PtSbTe3 [R-3m] was studied in rev-vdW-DF2 (remark: doubtful), where its c-axis length equals 57.32 Å.

Hg6SeS2Te3 [P31m, no. 157] (-2.25% (10-10) biaxial strain) was studied in PBEsol, where its c-axis length equals 7.074 Å, its D_calc equals 8.016 g/cm^3, its avg. NN distance r_NN equals 2.614 Å, its minimum first-shell coordination distance d_min of Te equals 2.744 Å, its d_max from Te to its first coordination shell equals 2.798 Å and its (10-10) out-of-plane strain equals 2.764 %.

39R-SiC [R3m] (-1.5% biaxial strain in the (11-20) plane) was studied in PBEsol, where its c-axis length equals 96.69 Å, its D_calc equals 3.302 g/cm^3, its avg. NN distance r_NN equals 1.865 Å, its minimum first-shell coordination distance d_min of C equals 1.864 Å, its d_max from C to its first coordination shell equals 1.877 Å and its (11-20) out-of-plane strain equals 0.589 %. Experiment gives unstrained SiC (33R, R3m) a = 3.073, c = 82.94 Å (hexagonal axes). Experiment gives unstrained SiC (4H, P63mc) a density of 3.21 g/cm³.

Within PBE, Sn3PO4F3 [R3, no. 146] (-0.8% [1-100] uniaxial strain) is found to have a c-axis length of 4.724 Å, a D_calc of 4.096 g/cm^3, an avg. NN distance r_NN of 1.865 Å, a minimum first-shell coordination distance d_min of F of 2.121 Å, a d_max from F to its first coordination shell of 2.330 Å and a mean transverse normal strain of 0.137 %. Measurements on unstrained Sn3PO4F3 (R3) find a = 11.87, c = 4.69 Å (diffraction).